Calculated properties

| compound | theory | atomic volume [Å³/atom] | expt. |
|---|---|---|---|
| Heusler NbRu2Al | MS1 | 14.5 | volume = 14.43 Å³/atom (diffraction) |